DFT results

According to HSE06@PBE, SnPbCs₂Br₅Cl (space group Amm2) has a theoretical energy band gap of 1.26 eV.
According to WC, RuSnAs₂ (space group R3m) (under an applied pressure of 2 GPa) has a theoretical energy band gap of 0.00 eV.
At the LDA level, Ga5AlN6 (space group P31m) (-1% uniaxial strain along [11-20]) shows a theoretical energy band gap of 2.03 eV.
According to PBE0@PBE, cotunnite HfO2 (space group Pnma) has a theoretical energy band gap of 5.86 eV. As measured, HfO2 (phase not stated) has a band gap of 5.6 eV.
According to PBE, Hf4Mo3C3N4 (space group I4mm) has a theoretical energy band gap of 0.00 eV.
At the PBEsol0 level, SrMgTi2O6 (space group I4mm) shows a theoretical energy band gap of 4.96 eV.
According to revPBE, GeTeO4 (space group Cmmm) has a theoretical energy band gap of 0.53 eV.
At the PBE0 level, PtSnS₄ (space group P3m1) (under biaxial strain of +0.8% in the (0001) plane) shows a theoretical energy band gap of 1.98 eV.
According to GW (G₀W₀@PBEsol), AlB₃N₄ (space group Pm) (under uniaxial strain of -1% in the [100] direction) has a theoretical energy band gap of 4.20 eV.
At the PBEsol level, In₇P₅As₂ (space group Imm2) (Imm2 ordering, 48% unlike pairs) shows a theoretical energy band gap of 0.25 eV.
At the HSE06@PBE level, GaYN₂ (space group I4₁/amd) (in the YInN₂ lattice) shows a theoretical energy band gap of 1.51 eV.
According to BLYP+D3, CdZn3Se2Te2 (space group Pm) (-1.2% biaxial strain in the (001) plane) has a theoretical energy band gap of 0.61 eV.
At the mBJ level, gallium arsenide (space group F4̄3m) (in the GaP lattice) shows a theoretical energy band gap of 1.91 eV. When unstrained GaAs (zincblende, F-43m) is measured, the band gap is 1.42 eV (300 K, spectroscopic ellipsometry).
According to AM05, ZrSiO4 (space group F-43m) has a theoretical energy band gap of 5.42 eV. Measurements on ZrSiO4 (amorphous) find a band gap of 6.0 eV.
According to HSE06@PBE, Na3ClI2 (space group P-3m1) (-1.5% biaxial strain in the (0001) plane) has a theoretical energy band gap of 4.12 eV.
At the HSE06 level, ordered Na₀.₅Li₀.₅SbSe₂ (space group Pmm2) (under uniaxial strain of +2% in the [001] direction) shows a theoretical energy band gap of 0.49 eV.
According to HSE06@PBE, MgZn5O6 (space group P3m1) (+3% uniaxial strain along [1-100]) has a theoretical energy band gap of 2.74 eV.
At the PBE0@PBE level, antimony sulfobromide (space group Pnma) (under biaxial strain of +1.2% in the (100) plane) shows a theoretical energy band gap of 2.90 eV. Measurements on unstrained SbSBr (SbSI type, Pnma) find a band gap of 2.22 eV.
According to r2SCAN, CsGeBrI2 (space group P4/mmm) (on the lattice of CsGeClI2) has a theoretical energy band gap of 0.18 eV.
According to mBJ, ordered ScIn₀.₅Ga₀.₅O₃ (space group R3) (R3 ordering, 75% unlike pairs) has a theoretical energy band gap of 5.03 eV.
According to optB88-vdW, ordered W₀.₇₅Mo₀.₂₅S₀.₅Se₁.₅ (space group Pm) (ε = +4.5% along [010], all other strain components zero) has a theoretical energy band gap of 0.66 eV.
At the PBEsol level, AgNiRu (space group Fmm2) shows a theoretical energy band gap of 0.00 eV.
At the optB88-vdW level, ordered Si₀.₅Ge₀.₅ (space group P3m1) shows a theoretical energy band gap of 0.42 eV. When Si0.5Ge0.5 (alloy, amorphous) is measured, the optical gap is 1.45 eV (film, hydrogenated a-Si,Ge:H, about 50 at.% Ge, glow discharge, Tauc plot).
At the WC level, Mn₂PtRu (space group F4̄3m) (remark: not the ground state; doubtful) shows a theoretical energy band gap of 0.00 eV.